DFT results

[r2SCAN] ordered In0.4Al0.6P0.4As0.6 [R3m] (remark: without LO-TO splitting): highest zone-center phonon = 434 cm⁻¹
[PBE+D3(BJ)] ordered W0.25Mo0.75S2 [Cm] (remark: without LO-TO splitting): highest zone-center phonon = 468 cm⁻¹
[r2SCAN] intermetallic ThGa2 [I41/amd], +0.8% equibiaxial strain in (001) (remark: without LO-TO splitting): highest zone-center phonon = 264 cm⁻¹
[PET-OMat-S (machine-learned potential)] CaCdCl4 (calcium cadmium chloride), free-standing 2D crystal, in-plane uniaxial ε = +1.5%, ⊥ shortest lattice translation (remark: without LO-TO splitting): highest zone-center phonon = 260 cm⁻¹
[PET-OMAD-S+D3(BJ) (machine-learned potential)] OsGe [P213], +0.8% biaxial strain in the (111) plane (remark: without LO-TO splitting): highest zone-center phonon = 315 cm⁻¹
[revPBE] platinum monogermanide (PtGe) [F-43m], at the lattice parameters of SnGe (remark: without LO-TO splitting): highest zone-center phonon = 106 cm⁻¹
[PBE] indium monoselenide (InSe), free-standing 2D crystal (remark: without LO-TO splitting): highest zone-center phonon = 221 cm⁻¹
[PBE] chalcopyrite zinc tin arsenide [I-42d], 6 GPa (remark: without LO-TO splitting): highest zone-center phonon = 263 cm⁻¹
[PET-OMat-S (machine-learned potential)] TaVMoO8 [Cm] (remark: without LO-TO splitting): highest zone-center phonon = 917 cm⁻¹
[PBE] ordered In0.5Al0.5Sb [R3m], -1% uniaxial deformation along [0001] (remark: without LO-TO splitting): highest zone-center phonon = 302 cm⁻¹
[PBEsol] antiperovskite Ca3PbO (remark: without LO-TO splitting): highest zone-center phonon = 288 cm⁻¹
[PET-OMat-S (machine-learned potential)] h-BN-type magnesium oxide, -2.4% equibiaxial strain in (11-20) (remark: without LO-TO splitting): highest zone-center phonon = 572 cm⁻¹; vs measured: unstrained MgO (rocksalt, Fm-3m): highest zone-centre phonon = 396.5 cm⁻¹ (single crystal, 295 K, infrared reflectance)
[PET-OMat-S (machine-learned potential)] MnNiP2 (manganese nickel phosphide) [P-3m1] (remark: without LO-TO splitting): highest zone-center phonon = 334 cm⁻¹
[PBEsol] MgCdS2 [R3m], +1% biaxial strain in the (0001) plane (remark: without LO-TO splitting): highest zone-center phonon = 332 cm⁻¹
[PBE+D3(BJ)] LuScO2I2 [P4mm] (remark: without LO-TO splitting): highest zone-center phonon = 547 cm⁻¹
[PBE] rock-salt zirconium nitride [Fm-3m] (remark: without LO-TO splitting): highest zone-center phonon = 478 cm⁻¹